zinc-blende GaP(110) slab, film thickness 11.5 Å by r²SCAN => ionization energy 5.59 eV; vs measured: ionisation energy 6.01 eV ((110) face)